Relaxed structures from a DFT study of Ce on Al's site in Y3Al5O12 (Ia-3d)

They can include metastable forms and reference structures, such as a clean host or a free molecule. Learned potentials proposed many of the starting structures, and made any amorphous part.

A periodic cell (Al19CeO48Y12, charge +1), relaxed in r2SCAN with forces of up to 0.29 eV/Å left:
80
Lattice="6.0052 6.0052 -6.0052 6.0052 6.0052 6.0052 6.0052 -6.0052 -6.0052" pbc="T T T"
O 11.646 0.759 -9.986
Al 10.484 0.009 -8.886
O 13.246 2.421 -8.621
O 9.334 1.224 -8.355
Al 12.003 2.99 -7.509
O 8.41 3.407 -7.203
O 7.776 -0.394 -6.619
O 6.766 -3.979 -6.375
O 11.401 1.77 -6.401
O 12.599 4.205 -6.374
Y 14.887 4.466 -6.056
Al 8.995 -1.502 -6.016
Y 8.982 1.497 -6.017
Al 9.132 4.476 -5.997
O 6.643 1.742 -5.647
O 10.212 -0.368 -5.42
O 13.753 6.365 -5.369
O 8.032 5.638 -5.247
O 8.427 -2.612 -4.773
O 14.41 2.633 -4.789
O 9.665 3.326 -4.784
Y 6.055 -2.872 -4.47
Al 5.997 2.88 -4.477
Y 12.002 2.976 -4.505
O 12.373 0.637 -4.265
O 6.374 -0.585 -4.207
O 11.616 5.394 -4.237
O 8.638 1.217 -3.609
O 15.42 4.809 -3.604
O 9.399 7.242 -3.587
O 7.204 3.601 -3.41
O 13.231 8.402 -3.377
O 4.782 2.347 -3.328
Y 10.475 -0.048 -3.131
Al 3.004 -3.002 -3.005
Y 4.505 0.009 -2.979
Al 7.509 0.01 -2.991
Al 3.003 3.003 -3.003
Al 9.009 3.003 -3.003
Al 10.507 5.996 -3.017
Y 13.508 5.996 -3.028
Y 7.551 6.055 -2.876
O 13.235 3.661 -2.681
O 4.79 -2.399 -2.633
O 10.815 2.404 -2.598
O 8.62 -1.234 -2.422
O 2.599 1.198 -2.405
O 9.381 4.788 -2.398
O 6.401 0.611 -1.772
O 11.642 6.593 -1.801
O 5.648 5.368 -1.744
Y 6.016 3.028 -1.503
Al 12.021 3.126 -1.532
Y 11.965 8.881 -1.545
O 8.352 2.679 -1.225
O 3.609 3.375 -1.218
O 9.592 8.62 -1.237
O 9.985 0.366 -0.761
O 4.265 -0.36 -0.639
O 7.808 6.373 -0.589
O 11.374 4.264 -0.363
Al 6.006 0 -0.002
Y 3.131 1.539 0.048
Al 8.886 1.529 -0.012
Y 9.038 4.506 0.009
Al 6.008 6.005 -0.001
Al 12.011 6.005 -0.002
Al 9.022 7.511 0.007
O 5.42 1.802 0.366
O 6.618 4.234 0.393
O 11.253 9.983 0.365
O 10.241 6.403 0.61
O 9.608 2.595 1.196
Al 6.016 3.016 1.503
O 8.686 4.781 2.344
O 4.771 3.586 2.611
Al 7.537 5.996 2.879
Al 3.003 3.003 3.001
O 6.375 5.245 3.977
Ce 6.007 6.004 5.998

A periodic cell (Al19CeO48Y12, charge -1), relaxed in r2SCAN with forces of up to 0.10 eV/Å left:
80
Lattice="6.0052 6.0052 -6.0052 6.0052 6.0052 6.0052 6.0052 -6.0052 -6.0052" pbc="T T T"
O 11.61 0.805 -9.953
Al 10.483 0.018 -8.882
O 13.257 2.424 -8.606
O 9.322 1.222 -8.346
Al 12.006 2.995 -7.519
O 8.447 3.411 -7.207
O 7.775 -0.408 -6.616
O 6.811 -3.946 -6.408
O 11.404 1.77 -6.416
O 12.591 4.21 -6.381
Y 14.941 4.481 -6.082
Al 9 -1.511 -6.014
Al 6.008 0.001 -6.008
Y 8.984 1.498 -6.009
Al 9.138 4.479 -5.989
O 6.656 1.735 -5.641
O 10.215 -0.372 -5.429
O 13.746 6.37 -5.357
O 8.066 5.606 -5.203
O 8.432 -2.597 -4.761
O 14.415 2.634 -4.79
O 9.672 3.321 -4.784
Y 6.072 -2.926 -4.482
Al 5.994 2.866 -4.472
Y 12.008 2.975 -4.515
O 12.378 0.647 -4.273
O 6.379 -0.579 -4.211
O 11.602 5.399 -4.238
O 8.643 1.218 -3.605
O 15.419 4.806 -3.57
O 9.414 7.252 -3.582
O 7.207 3.572 -3.406
O 13.227 8.409 -3.369
O 4.788 2.334 -3.311
Y 10.487 -0.075 -3.077
Al 3.004 -3.001 -3.003
Y 4.516 0.005 -2.974
Al 7.518 0.008 -2.997
Al 3.005 3.004 -3.005
Al 9.01 3.003 -3.003
Al 10.5 5.999 -3.012
Y 13.508 6.002 -3.032
Y 7.53 6.074 -2.927
O 13.233 3.666 -2.69
O 4.793 -2.4 -2.64
O 10.812 2.439 -2.6
O 8.597 -1.25 -2.432
O 2.602 1.201 -2.435
O 9.373 4.791 -2.401
O 6.418 0.608 -1.769
O 11.639 6.583 -1.798
O 5.643 5.36 -1.738
Y 6.011 3.032 -1.494
Al 12.029 3.131 -1.53
Y 11.938 8.938 -1.523
O 9.58 8.594 -1.252
O 8.342 2.694 -1.221
O 3.606 3.37 -1.218
O 9.942 0.418 -0.811
O 4.271 -0.361 -0.649
O 7.803 6.375 -0.581
O 11.365 4.269 -0.365
Al 6.008 -0.001 -0.001
Al 8.873 1.534 -0.015
Y 9.037 4.511 0.002
Al 6.005 6.006 -0.001
Al 9.018 7.515 0.006
Y 3.083 1.526 0.063
O 5.427 1.797 0.369
O 6.615 4.236 0.407
O 11.2 9.94 0.418
O 10.245 6.414 0.608
O 9.576 2.599 1.199
Al 6.014 3.011 1.51
O 8.704 4.788 2.333
O 4.757 3.576 2.589
Al 7.541 5.992 2.865
Al 3.003 3.002 3
O 6.425 5.195 3.933
Ce 5.994 5.993 5.992

A periodic cell (Al19CeO48Y12, charge -1, atomic moments summing to 1.6 μB), relaxed in r2SCAN with forces of up to 0.12 eV/Å left:
80
Lattice="6.0052 6.0052 -6.0052 6.0052 6.0052 6.0052 6.0052 -6.0052 -6.0052" pbc="T T T"
O 11.621 0.81 -9.935
Al 10.486 0.022 -8.875
O 13.259 2.428 -8.609
O 9.322 1.224 -8.346
Al 12.005 2.991 -7.521
O 8.437 3.417 -7.202
O 7.774 -0.412 -6.616
O 6.819 -3.927 -6.392
O 11.403 1.764 -6.425
O 12.588 4.207 -6.386
Y 14.929 4.475 -6.086
Al 8.998 -1.514 -6.014
Y 8.985 1.497 -6.007
Al 9.142 4.484 -5.987
O 6.658 1.732 -5.641
O 10.215 -0.381 -5.429
O 13.742 6.37 -5.354
O 8.084 5.623 -5.2
O 8.432 -2.603 -4.761
O 14.419 2.631 -4.788
O 9.67 3.323 -4.783
Y 6.069 -2.909 -4.474
Al 5.989 2.862 -4.475
Y 12.004 2.97 -4.514
O 12.384 0.651 -4.279
O 6.378 -0.577 -4.209
O 11.597 5.398 -4.241
O 8.636 1.221 -3.603
O 15.426 4.81 -3.574
O 9.408 7.252 -3.582
O 7.201 3.581 -3.41
O 13.232 8.408 -3.377
O 4.789 2.333 -3.306
Y 10.485 -0.07 -3.089
Al 3.003 -3.002 -3.002
Y 4.516 0.007 -2.974
Al 7.518 0.008 -2.994
Al 9.011 3.002 -3.003
Al 10.497 5.999 -3.016
Y 13.507 6.001 -3.033
Y 7.534 6.067 -2.908
O 13.232 3.667 -2.691
O 4.789 -2.399 -2.637
O 10.817 2.433 -2.589
O 8.596 -1.252 -2.436
O 2.6 1.197 -2.429
O 9.376 4.788 -2.401
O 6.418 0.61 -1.768
O 11.633 6.58 -1.8
O 5.643 5.354 -1.734
Y 6.015 3.034 -1.495
Al 12.034 3.137 -1.524
Y 11.939 8.929 -1.532
O 9.577 8.593 -1.255
O 8.342 2.696 -1.221
O 3.603 3.369 -1.219
O 9.925 0.405 -0.809
O 4.273 -0.359 -0.654
O 7.804 6.377 -0.583
O 11.361 4.271 -0.36
Al 6.008 -0.002 -0.001
Al 8.868 1.532 -0.016
Y 9.036 4.511 0.003
Al 6.005 6.005 -0.001
Al 12.012 6.008 -0.003
Al 9.019 7.515 0.006
Y 3.101 1.532 0.064
O 5.429 1.798 0.369
O 6.619 4.24 0.41
O 11.197 9.923 0.406
O 10.244 6.413 0.61
O 9.588 2.597 1.195
Al 6.016 3.013 1.508
O 8.708 4.785 2.333
O 4.754 3.568 2.584
Al 7.542 5.988 2.859
Al 3.003 3.002 2.999
Al 9.01 9.01 2.999
O 6.419 5.197 3.918
Ce 5.995 5.994 5.994

A periodic cell (Al19CeO48Y12, atomic moments summing to 0.9 μB), relaxed in r2SCAN with forces of up to 0.13 eV/Å left:
80
Lattice="6.0052 6.0052 -6.0052 6.0052 6.0052 6.0052 6.0052 -6.0052 -6.0052" pbc="T T T"
O 11.644 0.811 -9.938
Al 10.494 0.022 -8.886
O 13.26 2.431 -8.618
O 9.323 1.22 -8.348
Al 12.006 2.989 -7.523
O 8.43 3.413 -7.203
O 7.779 -0.408 -6.623
O 6.824 -3.926 -6.382
O 11.405 1.766 -6.419
O 12.598 4.202 -6.38
Y 14.911 4.47 -6.076
Al 9 -1.514 -6.021
Y 8.984 1.496 -6.019
Al 9.142 4.482 -5.987
O 6.661 1.733 -5.653
O 10.214 -0.371 -5.43
O 13.75 6.363 -5.36
O 8.091 5.633 -5.197
O 8.443 -2.608 -4.767
O 14.411 2.634 -4.793
O 9.679 3.312 -4.789
Y 6.073 -2.898 -4.476
Al 5.985 2.871 -4.491
Y 12.006 2.97 -4.515
O 12.374 0.648 -4.278
O 6.379 -0.584 -4.211
O 11.609 5.393 -4.243
O 8.646 1.217 -3.615
O 15.43 4.811 -3.592
O 9.409 7.248 -3.578
O 7.201 3.583 -3.422
O 13.233 8.4 -3.374
O 4.787 2.333 -3.321
Y 10.48 -0.066 -3.118
Y 4.513 0.006 -2.979
Al 7.521 0.007 -2.998
Al 9.012 3 -3.009
Al 10.504 5.994 -3.021
Y 13.514 5.994 -3.039
Y 7.541 6.067 -2.904
O 13.236 3.667 -2.699
O 4.791 -2.399 -2.642
O 10.824 2.419 -2.596
O 8.616 -1.247 -2.44
O 2.594 1.188 -2.426
O 9.378 4.785 -2.403
O 6.417 0.608 -1.775
O 11.647 6.584 -1.807
O 5.65 5.352 -1.741
Y 6.018 3.029 -1.507
Al 12.04 3.13 -1.527
Y 11.951 8.9 -1.54
O 9.581 8.608 -1.252
O 8.346 2.69 -1.228
O 3.613 3.366 -1.225
O 9.935 0.369 -0.821
O 4.276 -0.362 -0.657
O 7.811 6.37 -0.589
O 11.364 4.268 -0.366
Al 6.01 -0.002 -0.007
Al 8.883 1.519 -0.031
Y 9.041 4.504 0.002
Al 6.01 6.003 -0.007
Al 12.015 6.003 -0.006
Al 9.024 7.514 0.003
Y 3.116 1.532 0.057
O 5.429 1.799 0.362
O 6.62 4.234 0.399
O 11.2 9.927 0.364
O 10.246 6.409 0.604
O 9.596 2.588 1.185
Al 6.019 3.012 1.505
O 8.702 4.781 2.33
O 4.764 3.569 2.6
Al 7.53 5.978 2.866
Al 3.007 3 2.996
Al 9.012 3 2.996
Al 9.012 9.006 2.996
O 6.379 5.188 3.917
Ce 6.011 6.001 5.998

A periodic cell (Al19CeO48Y12, charge +1), relaxed in r2SCAN with forces of up to 0.31 eV/Å left:
80
Lattice="6.0052 6.0052 -6.0052 6.0052 6.0052 6.0052 6.0052 -6.0052 -6.0052" pbc="T T T"
O 11.596 0.607 -10.249
Al 10.52 -0.003 -9.001
Al 15.001 2.993 -9.012
O 13.182 2.392 -8.678
O 9.43 1.24 -8.401
Al 11.988 2.995 -7.53
O 8.432 3.364 -7.199
O 7.858 -0.359 -6.565
O 6.593 -4.196 -6.368
O 11.366 1.806 -6.37
O 12.676 4.183 -6.446
Al 9.052 -1.504 -5.988
Al 6.087 0.032 -5.96
Al 11.995 0.011 -5.994
Y 9.015 1.511 -5.966
Al 8.996 4.519 -5.991
Y 15.038 4.485 -6.035
O 6.638 1.794 -5.579
O 10.248 -0.363 -5.368
O 7.765 5.644 -5.41
O 13.875 6.352 -5.42
O 8.415 -2.629 -4.79
O 14.434 2.636 -4.782
O 9.587 3.486 -4.685
Y 6.004 -2.963 -4.528
Y 12.107 2.944 -4.542
Al 5.942 2.984 -4.502
O 11.914 5.283 -4.35
O 6.375 -0.63 -4.227
O 12.379 0.619 -4.191
O 8.653 1.179 -3.61
O 15.428 4.774 -3.597
O 9.263 7.2 -3.635
O 4.754 2.356 -3.364
O 7.141 3.539 -3.375
O 13.287 8.426 -3.405
Y 13.674 6.057 -3.053
Al 3.034 -2.989 -2.992
Y 4.5 0.008 -3
Al 7.513 -0.036 -3.009
Y 10.521 -0.04 -3.009
Al 8.877 2.905 -2.967
Al 3.013 2.998 -2.984
Y 7.385 6.06 -3.021
Ce 10.549 5.662 -2.847
O 4.788 -2.371 -2.65
O 10.767 2.537 -2.646
O 13.254 3.615 -2.628
O 8.654 -1.236 -2.407
O 2.627 1.215 -2.37
O 8.924 4.656 -2.173
O 6.377 0.581 -1.815
O 5.618 5.408 -1.769
O 11.933 6.758 -1.731
Y 5.994 2.991 -1.496
Al 12.04 2.998 -1.518
Y 12.076 9.041 -1.49
O 8.338 2.534 -1.183
O 3.634 3.363 -1.198
O 9.615 8.586 -1.244
O 10.257 0.363 -0.653
O 4.236 -0.379 -0.576
O 7.741 6.423 -0.555
O 11.394 4.32 -0.527
Al 6.08 -0.023 -0.072
Al 12.003 -0.001 -0.011
Y 3.003 1.502 0.004
Al 9.066 1.484 -0.003
Al 9.005 7.501 0.005
Y 8.875 4.478 0.102
O 5.431 1.738 0.393
O 6.581 4.219 0.382
O 11.386 10.212 0.36
O 10.231 6.35 0.544
O 9.658 2.646 1.2
Al 6.015 2.976 1.507
O 8.636 4.802 2.419
O 4.802 3.567 2.645
Al 7.508 6.016 3.023
O 6.384 5.393 4.219

A periodic cell (Al19CeO48Y12, charge -1, atomic moments summing to 1.6 μB), relaxed in r2SCAN with forces of up to 0.43 eV/Å left:
80
Lattice="6.0052 6.0052 -6.0052 6.0052 6.0052 6.0052 6.0052 -6.0052 -6.0052" pbc="T T T"
O 11.596 0.59 -10.255
Al 10.513 -0.001 -9.009
O 13.141 2.435 -8.657
O 9.421 1.239 -8.42
Al 11.955 3.004 -7.522
O 8.429 3.369 -7.219
O 7.881 -0.348 -6.577
O 12.671 4.196 -6.482
O 6.58 -4.208 -6.38
O 11.368 1.81 -6.362
Al 9.067 -1.482 -6.009
Al 6.091 0.037 -5.967
Al 11.999 0.012 -5.992
Y 9.018 1.517 -5.972
Al 8.994 4.512 -6.004
Y 15.014 4.483 -6.04
O 6.67 1.811 -5.536
O 10.258 -0.358 -5.365
O 7.745 5.603 -5.434
O 13.879 6.358 -5.437
O 8.341 -2.523 -4.823
O 14.44 2.629 -4.797
O 9.579 3.457 -4.719
Y 5.998 -2.971 -4.524
Al 5.951 2.999 -4.493
Y 12.085 2.995 -4.518
O 11.968 5.222 -4.364
O 6.369 -0.591 -4.211
O 12.393 0.606 -4.211
O 9.025 7.369 -3.82
O 8.646 1.205 -3.601
O 15.435 4.759 -3.597
O 4.763 2.359 -3.364
O 7.137 3.567 -3.357
O 13.279 8.434 -3.411
Al 8.923 -2.959 -3.052
Al 3.017 -2.994 -3.015
Y 4.49 -0.002 -3.004
Al 7.509 -0.001 -3.004
Y 10.524 -0.004 -3.001
Al 3.021 2.988 -2.995
Al 8.925 2.953 -2.959
Y 7.382 6.005 -2.999
Ce 10.507 6.003 -3
Y 13.621 5.987 -3.009
O 4.759 -2.363 -2.645
O 10.783 2.435 -2.63
O 13.284 3.564 -2.596
O 8.644 -1.21 -2.411
O 2.629 1.205 -2.402
O 9.027 4.636 -2.198
O 6.369 0.592 -1.8
O 5.59 5.413 -1.757
O 11.991 6.793 -1.651
Y 6 2.97 -1.481
Al 12.015 3.023 -1.514
Y 12.076 9.026 -1.491
O 9.586 8.55 -1.296
O 8.341 2.521 -1.189
O 3.649 3.365 -1.199
O 4.226 -0.371 -0.559
O 10.255 0.357 -0.641
O 7.745 6.405 -0.575
O 11.427 4.284 -0.429
Al 6.086 -0.037 -0.045
Al 11.998 -0.01 -0.015
Y 2.935 1.527 -0.035
Al 9.064 1.482 -0.001
Y 8.939 4.477 0.024
Al 8.996 7.496 -0.011
O 5.421 1.721 0.435
O 6.585 4.213 0.37
O 11.37 10.2 0.354
O 10.235 6.377 0.551
O 9.652 2.64 1.195
Al 6.016 2.988 1.507
O 8.633 4.794 2.395
O 4.777 3.559 2.621
Al 7.511 6.004 2.999
O 6.39 5.401 4.208

A periodic cell (Al19CeO48Y12, atomic moments summing to 0.9 μB), relaxed in r2SCAN with forces of up to 0.82 eV/Å left:
80
Lattice="6.0052 6.0052 -6.0052 6.0052 6.0052 6.0052 6.0052 -6.0052 -6.0052" pbc="T T T"
O 11.602 0.579 -10.245
Al 10.514 -0.011 -9.002
O 13.143 2.414 -8.659
O 9.431 1.236 -8.412
Al 11.96 2.996 -7.519
O 8.433 3.356 -7.207
O 7.886 -0.362 -6.571
O 12.681 4.179 -6.467
O 6.588 -4.219 -6.364
O 11.366 1.803 -6.356
Al 9.072 -1.496 -5.995
Al 6.097 0.028 -5.961
Al 12.001 0.004 -5.987
Y 9.018 1.51 -5.96
Al 8.999 4.502 -5.988
Y 15.025 4.474 -6.037
Al 12.103 5.955 -6.041
O 6.667 1.799 -5.538
O 10.26 -0.364 -5.354
O 7.746 5.596 -5.426
O 13.894 6.344 -5.425
O 8.358 -2.555 -4.811
O 14.44 2.628 -4.789
O 9.592 3.446 -4.706
Y 6.004 -2.971 -4.522
Al 5.949 2.983 -4.485
Y 12.094 2.966 -4.519
O 12.001 5.211 -4.336
O 6.372 -0.609 -4.207
O 12.391 0.601 -4.199
O 9.052 7.328 -3.775
O 8.652 1.195 -3.594
O 15.436 4.749 -3.588
O 4.762 2.342 -3.352
O 7.134 3.556 -3.351
O 13.284 8.424 -3.404
Al 3.024 -2.999 -3.008
Al 8.935 -2.976 -3.036
Y 4.498 -0.01 -2.997
Al 7.512 -0.014 -2.998
Y 10.527 -0.012 -2.998
Al 8.919 2.946 -2.956
Al 3.022 2.978 -2.983
Y 7.391 6.002 -3
Ce 10.495 5.959 -2.984
Y 13.663 6.001 -3.005
O 4.766 -2.366 -2.644
O 10.788 2.449 -2.633
O 13.283 3.566 -2.593
O 8.654 -1.22 -2.404
O 2.634 1.193 -2.383
O 9.006 4.649 -2.2
O 6.371 0.58 -1.79
O 5.601 5.406 -1.757
O 12 6.774 -1.669
Y 6.005 2.955 -1.478
Al 12.028 3 -1.506
Y 12.088 9.02 -1.48
O 9.596 8.552 -1.282
O 8.348 2.519 -1.183
O 3.656 3.347 -1.185
O 10.261 0.343 -0.643
O 7.742 6.405 -0.565
O 4.234 -0.379 -0.539
O 11.431 4.286 -0.454
Y 2.941 1.508 -0.013
Al 9.074 1.474 0.001
Y 8.931 4.477 0.033
Al 9.001 7.489 -0.004
Al 12.001 11.988 -0.009
O 6.59 4.203 0.37
O 11.37 10.187 0.36
O 5.431 1.706 0.451
O 10.237 6.361 0.552
O 9.663 2.639 1.195
Al 6.023 2.984 1.514
O 8.637 4.79 2.4
O 4.789 3.546 2.642
Al 7.512 5.996 3.011
O 6.386 5.384 4.213

A periodic cell (Al19CeO48Y12, charge +2, atomic moments summing to 0.9 μB), relaxed in r2SCAN with forces of up to 0.30 eV/Å left:
80
Lattice="6.0052 6.0052 -6.0052 6.0052 6.0052 6.0052 6.0052 -6.0052 -6.0052" pbc="T T T"
O 11.603 0.614 -10.24
Al 10.521 -0.007 -9.002
Al 9.042 3.014 -8.98
Al 15.007 3 -8.996
O 13.195 2.39 -8.662
O 9.435 1.236 -8.392
Al 11.988 2.995 -7.518
O 8.434 3.362 -7.186
O 7.843 -0.363 -6.576
O 6.596 -4.197 -6.362
O 11.378 1.797 -6.365
O 12.658 4.204 -6.418
Al 9.044 -1.508 -5.987
Al 6.073 0.007 -5.954
Al 12 -0.003 -5.997
Y 9.025 1.5 -5.984
Al 9 4.523 -5.988
Y 15.049 4.491 -6.022
O 6.615 1.78 -5.612
O 10.25 -0.372 -5.378
O 7.775 5.65 -5.394
O 13.862 6.368 -5.428
O 8.423 -2.644 -4.781
O 14.428 2.633 -4.785
O 9.607 3.497 -4.676
Y 6.009 -2.973 -4.52
Y 12.116 2.901 -4.53
Al 5.943 2.98 -4.511
O 11.923 5.293 -4.343
O 6.369 -0.644 -4.226
O 12.385 0.605 -4.193
O 8.655 1.154 -3.638
O 15.42 4.78 -3.605
O 9.297 7.182 -3.604
O 4.752 2.363 -3.371
O 7.157 3.521 -3.38
O 13.286 8.419 -3.391
Y 10.524 -0.063 -3.012
Y 4.496 0.012 -2.995
Al 7.511 -0.046 -3.017
Al 8.886 2.859 -3.006
Al 3.007 3 -2.987
Y 7.372 6.071 -3.015
Y 13.682 6.061 -3.037
Ce 10.536 5.602 -2.859
O 4.794 -2.375 -2.642
O 10.765 2.522 -2.646
O 13.243 3.618 -2.629
O 8.645 -1.238 -2.391
O 2.626 1.22 -2.37
O 8.925 4.594 -2.155
O 6.386 0.601 -1.826
O 5.625 5.398 -1.775
O 11.889 6.732 -1.762
Y 5.971 3.009 -1.502
Al 12.037 2.991 -1.512
Y 12.072 9.062 -1.498
O 8.336 2.532 -1.204
O 3.625 3.367 -1.205
O 9.626 8.598 -1.233
O 4.244 -0.374 -0.574
O 10.259 0.366 -0.649
O 7.754 6.409 -0.572
O 11.376 4.315 -0.529
Al 6.077 0.011 -0.091
Y 3 1.502 -0.015
Al 9.077 1.486 0.005
Al 9.008 7.502 0.001
Y 8.883 4.495 0.162
O 5.426 1.744 0.388
O 6.593 4.211 0.384
O 11.395 10.219 0.364
O 10.226 6.346 0.557
O 9.655 2.647 1.207
Al 6.02 2.971 1.51
O 8.639 4.797 2.436
O 4.802 3.569 2.644
Al 7.511 6.014 3.032
O 6.385 5.392 4.226
Al 6.005 6.006 5.999

A periodic cell (Al39CeO96Y24, charge +1), relaxed in r2SCAN with forces of up to 0.27 eV/Å left:
160
Lattice="0 0 -12.0104 0 12.0104 0 12.0104 0 0" pbc="T T T"
Y 9.009 4.515 -12.002
Al 3.123 10.483 -12.009
Y 3.136 1.547 -11.947
O 0.637 7.747 -11.656
O 5.417 1.803 -11.632
O 6.611 4.227 -11.638
O 11.258 9.99 -11.649
O 7.747 0.355 -11.375
O 4.221 5.645 -11.409
O 10.232 6.397 -11.398
O 2.02 11.65 -11.258
O 9.611 2.602 -10.811
O 2.446 3.406 -10.756
O 8.401 8.642 -10.801
O 3.654 9.339 -10.793
Al 6.018 3.026 -10.497
Y 0.064 3.136 -10.464
Al -0.001 8.887 -10.483
Y 6.001 8.98 -10.5
O 0.38 5.416 -10.207
O 6.378 6.613 -10.222
O 5.614 11.397 -10.231
O 11.651 0.754 -9.991
O 3.408 1.255 -9.567
O 8.646 4.785 -9.618
O 2.631 7.229 -9.612
O 9.409 10.811 -9.611
O 7.229 2.399 -9.381
O 4.811 3.633 -9.363
O 1.2 9.61 -9.409
O 10.794 8.357 -9.339
Al 4.514 0 -9
Al 3.037 3.036 -8.975
Al 9.01 2.999 -9.01
Al 1.515 6.017 -8.985
Y 4.511 6.018 -8.998
Al 7.507 5.997 -9.009
Y 10.501 6.01 -8.981
Al 3.002 9.009 -9.012
Al 9.013 9.009 -9.01
Y 7.496 12.002 -9.008
Al 10.484 0.002 -8.888
Y 1.549 0.064 -8.875
O 1.256 2.445 -8.604
O 10.802 3.61 -8.641
O 4.792 8.406 -8.63
O 7.227 9.617 -8.645
O 9.34 1.218 -8.358
O 2.649 4.81 -8.378
O 8.63 7.219 -8.406
O 3.37 10.801 -8.401
O 5.647 0.601 -7.791
O 6.379 5.399 -7.79
O 0.374 6.61 -7.784
O 11.657 11.375 -7.748
Al 0.002 3.011 -7.498
Y 6.019 3.012 -7.501
Y 0.01 9.008 -7.496
Al 6.014 9.008 -7.506
O 3.634 2.647 -7.201
O 8.406 3.381 -7.219
O 2.394 8.644 -7.226
O 9.612 9.381 -7.229
O 1.804 0.379 -6.594
O 10.223 5.633 -6.612
O 4.222 6.379 -6.612
O 7.784 11.637 -6.61
O 11.398 1.78 -6.398
O 0.602 4.22 -6.366
O 6.612 7.79 -6.379
O 5.399 10.221 -6.378
Al 0.001 0 -6.006
Al 6.006 0 -6.006
Al 3.027 1.514 -5.994
Y 8.981 1.511 -6.011
Y 3.013 4.51 -5.993
Al 9.01 4.505 -5.998
Al 0.001 6.005 -6.005
Al 6.006 6.005 -6.006
Al 3.003 7.506 -6.013
Y 8.999 7.501 -6.018
Y 3.03 10.5 -6.001
Al 8.986 10.497 -6.017
O 6.613 1.789 -5.634
O 5.4 4.221 -5.633
O 11.41 7.79 -5.645
O 0.614 10.231 -5.614
O 4.228 0.373 -5.401
O 7.791 5.632 -5.4
O 1.79 6.377 -5.399
O 10.208 11.632 -5.417
O 2.4 2.63 -4.782
O 9.619 3.366 -4.785
O 3.606 8.63 -4.792
O 8.378 9.363 -4.811
Al 5.998 3.002 -4.505
Y 12.003 3.003 -4.515
Al 0 8.999 -4.513
Y 5.993 8.998 -4.51
O 0.355 0.636 -4.263
O 11.638 5.4 -4.227
O 5.633 6.611 -4.221
O 6.365 11.409 -4.221
O 2.672 10.793 -3.653
O 8.643 1.209 -3.611
O 3.382 4.792 -3.605
O 9.363 7.2 -3.633
O 4.785 2.393 -3.367
O 7.22 3.604 -3.382
O 1.21 8.4 -3.369
O 10.756 9.565 -3.407
Y 10.465 11.946 -3.135
Al 1.528 12.008 -3.123
Y 4.516 0.009 -3.003
Al 7.498 0 -3.012
Al 2.999 3.001 -3.002
Al 9.01 3.001 -2.999
Y 1.512 6 -3.031
Al 4.505 6.013 -3.002
Y 7.501 5.992 -3.013
Al 10.497 5.993 -3.026
Al 3.002 9.012 -3.002
Al 8.975 8.974 -3.037
O 1.218 3.652 -2.671
O 10.811 2.4 -2.603
O 7.2 8.378 -2.648
O 4.782 9.612 -2.63
O 2.602 1.199 -2.4
O 9.381 4.782 -2.4
O 3.367 7.225 -2.393
O 8.604 10.756 -2.446
O 0.362 11.256 -2.02
O 6.398 0.613 -1.78
O 5.634 5.398 -1.79
O 11.633 6.594 -1.804
Y 6.01 3.03 -1.511
Al 0.002 3.123 -1.528
Y 11.946 8.876 -1.547
Al 5.994 8.985 -1.514
O 9.566 8.604 -1.256
O 8.358 2.671 -1.218
O 3.611 3.369 -1.211
O 2.401 9.408 -1.2
O 9.991 0.361 -0.754
O 1.78 5.613 -0.614
O 7.791 6.365 -0.602
O 4.264 11.656 -0.636
O 0.753 2.019 -0.361
O 11.375 4.263 -0.355
O 5.401 7.783 -0.374
O 6.595 10.207 -0.38
Y 8.877 10.464 -0.066
Al 6.006 0 0
Al 8.887 1.527 -0.002
Al 3.012 4.513 0
Al 0.001 6.005 0
Al 6.006 6.005 0
Y 3.004 7.495 -0.009
Al 9 7.497 -0.001
Ce 12.009 12.008 -0.002
